First-principles data

At the GGA-PBEsol level, RbClF (space group I4/mmm) (remark: doubtful) shows a directionally averaged hole effective mass (harmonic mean) of 3.540 mₑ.

According to HSE, ordered Mg0.25Zn0.5Hg0.25Se (space group Aem2) has a formation energy of -0.86 eV/atom.

According to EAM (force field), Ta3Mo4 (space group I4mm) has a lowest zone-center optical phonon frequency (negative if imaginary) of 70.36 1/cm.

According to MACE-MPA-0 (machine-learned potential), Bi2TeO6 (space group Cmce) (uniaxially strained by +2% along [010], zero transverse strain) has a strain energy Es of 2.154 meV per atom and a longitudinal stress in uniaxial tension (+) or compression (−) of 2.463 GPa.

At the optPBE-vdW level, Ir4Rh4Zn4MgAl3 (space group P-42m) (remark: doubtful) shows a density of states within about 0.4 eV of the Fermi energy of 0.381 states/eV per atom.

According to GGA-PBEsol, Te2SeSO8 (space group Cm) (+0.5% uniaxial strain along [010]) has a cell volume per atom of 15.1 Å³ per atom.

At the HSE level, NaAl2S3I (space group Cm) shows a formation energy of -1.22 eV/atom.

At the MS-PBEl level, GeHfO3 (space group Pm-3m) (under 12 GPa) (remark: doubtful) shows a directionally averaged hole effective mass (harmonic mean) of 1.539 mₑ.

At the r²SCAN level, Ca2Pt2Pd2P3 (space group I-4m2) shows a formation energy of -1.07 eV/atom.

According to HSE, eta-AuSn4 (space group Ccce) (relaxed from Ccce) (remark: doubtful: it includes the strain energy of another functional's geometry) has a formation energy of 0.00 eV/atom. When AuSn4 (η, PtSn4 type, Aea2) is measured, the formation enthalpy is -0.0819 eV/atom.

According to AK13, CsAlS2 (space group R-3m) has a CBM effective mass of 0.48 mₑ.

At the MACE-MPA-0 (machine-learned potential) level, Co6Ga2Al (space group C2/m) shows a lowest zone-center optical phonon frequency (negative if imaginary) of -54.92 1/cm.

At the GGA-PBEsol level, hcp ruthenium (-0.8% (0001) biaxial strain) shows a calculated band gap of 0.00 eV. Experimentally, unstrained Ru (P63/mmc) has a band gap of 0 eV (a metal, no gap).

At the GGA-PBEsol level, FeCo3Pd (space group P-1) (+1.5% uniaxial strain along [010], other dimensions held) shows a mean NN distance of 2.466 angstrom, a shortest center-to-vertex distance in the Fe coordination polyhedron of 2.437 angstrom and a maximum first-shell bond length around iron of 2.674 angstrom.

At the GGA-PBEsol level, BaAsF (space group Cmcm) shows a cell volume per atom of 23.2 Å³ per atom.

At the MACE-MPA-0 (machine-learned potential) level, B1 tantalum carbide (+1.6% (001) biaxial strain) (remark: without LO-TO splitting) shows a highest optical phonon frequency at Γ of 454 1/cm.